Simulation summary

* AlCoMn (space group P4/nmm): rMS-RPBEl V/N 12 Å^3/atom
* ScPO4 (space group P21/c), on the lattice of ScSbO4: evGW0@r2SCAN calculated energy band gap 4.3 eV; vs experiment: unstrained ScPO4 (I41/amd): optical gap = 7.0 eV (single crystal, excitonic)